{"compound": "wurtzite BeO", "space_group": "P6_3mc", "observed": "band gap 10.6 eV", "method": "GW (G0W0 from PBE)", "calculated band-gap energy [eV]": 10.19}
{"compound": "GaHg2AgO4", "space_group": "P2/m", "method": "DFT (PBE)", "calculated band-gap energy [eV]": 0.00}
{"compound": "wurtzite LiCl", "system": "+1.6% uniaxial deformation along [0001], cell otherwise fixed", "observed": "unstrained LiCl (phase not stated): band gap 9.4 eV (minimum gap)", "method": "r2SCAN meta-GGA", "calculated band-gap energy [eV]": 6.51}
{"compound": "Ni3CoSi8", "space_group": "Pmmm", "system": "biaxially strained by -1% in the (001) plane", "method": "DFT (PBEsol)", "calculated band-gap energy [eV]": 0.00}
{"compound": "Mn4H5", "space_group": "P-42m", "system": "constrained to the Ti4H5 lattice", "method": "TPSS", "calculated band-gap energy [eV]": 0.00}
{"compound": "PtMn3", "space_group": "P-4m2", "observed": "PtMn3 (cubic L1_2, Pm-3m): band gap 0 eV (metallic, no gap)", "method": "DFT (PBEsol)", "calculated band-gap energy [eV]": 0.00}
{"compound": "ordered GaTe0.5S0.5", "space_group": "R-3m", "system": "biaxially strained by -1% in the (10-10) plane", "method": "revTPSS", "calculated band-gap energy [eV]": 0.00}
{"compound": "rock-salt MgO", "observed": "band gap 7.8 eV (direct)", "method": "HSE06@PBE", "calculated band-gap energy [eV]": 6.72}
{"compound": "Zn3CdMg2O6", "space_group": "P3m1", "system": "biaxially strained by -1% in the (11-20) plane", "method": "DFT (PBE)", "calculated band-gap energy [eV]": 1.21}
{"compound": "ordered In0.25Ga0.75S", "space_group": "P3m1", "system": "constrained to the InGa3Se4 lattice", "method": "PBE+D3(BJ)", "calculated band-gap energy [eV]": 0.69}
{"compound": "RuTaCN", "space_group": "R3m", "method": "WC", "calculated band-gap energy [eV]": 0.21}
{"compound": "ordered VSSe0.5Te0.5", "space_group": "P3m1", "method": "DFT (PBE)", "calculated band-gap energy [eV]": 0.00}